chalcopyrite CdSiAs2 (I-42d); AM05; average volume per atom: 24.2 Å^3/atom
Ta2NbN3 (P-6), +1% biaxial strain in the (10-10) plane, other dimensions held; DFT (PBEsol); mean nearest-neighbour distance: 2.083 Å; minimum distance from N to its nearest neighbors: 2.037 Å; maximum distance from N to its first-shell neighbors: 2.186 Å
GaOCl, freestanding sheet; PET-MAD-S 1.6+D3(BJ) (machine-learned potential); average in-plane Young's modulus of the sheet: 116.7 N/m
BaSb2 (P21/m), biaxially strained by +3% in the (001) plane, cell otherwise fixed; r2SCAN meta-GGA; mean nearest-neighbour distance: 3.153 Å; minimum distance from Sb to its nearest neighbors: 2.931 Å; maximum distance from Sb to its first-shell neighbors: 2.957 Å
Ga3PAs2 (I-4m2), with the lattice vectors of Al3PAs2; DFT (PBE); calculated E_gap: 0.62 eV
BiOCl, freestanding sheet; r2SCAN meta-GGA; electron affinity: 4.39 eV
VGe2Sb (P3m1); rev-vdW-DF2; formation enthalpy: 0.30 eV per atom
MnPtSb (F-43m); WC; net magnetic moment μ: 1.34 μB per atom [experiment: saturation moment per atom = 1.33 μB (C1_b half-Heusler)]
Ga2Al2AsP3 (Fmm2), uniaxial strain ∥ [010]: +1%; SevenNet-l3i5 (machine-learned potential); average volume per atom: 21.5 Å^3/atom
Cr2NbC3 (P-3m1); DFT (PBE); formation enthalpy: -0.10 eV per atom
V3CP (Cmcm); DFT (PBE); calculated Eg sampled on the k-grid (possibly larger than the full-zone gap, set to 0 when less than 0.1 eV): 0.00 eV
SnCSi (P3m1); DFT (PBE) (remark: doubtful: it includes the strain energy of another functional's geometry); formation enthalpy: 0.99 eV per atom
W3MoS6Se2 (Imm2); GFN1-xTB (tight binding); polycrystalline shear modulus in the Voigt-Reuss-Hill approximation: 35.39 GPa; Young's modulus (Voigt–Reuss–Hill average): 88.35 GPa; VRH Poisson's ratio: 0.248
Na3AsSe3 (P213), biaxial ε∥ = +1.2%, (001) plane; DFT (PBEsol); average volume per atom: 24.7 Å^3/atom
high quartz (SiO2), biaxial ε∥ = -2.4%, (0001) plane; PET-OMAD-S (machine-learned potential); average volume per atom: 13.6 Å^3/atom [experiment: unstrained SiO2 (P6222): volume = 13.23 Å³/atom (diffraction)]
ZrSiO4 (P321), with the lattice vectors of GeSiO4; r2SCAN meta-GGA; mean nearest-neighbour distance: 1.709 Å; ⟨d⟩ from the Zr site to its 4 NNs: 1.901 Å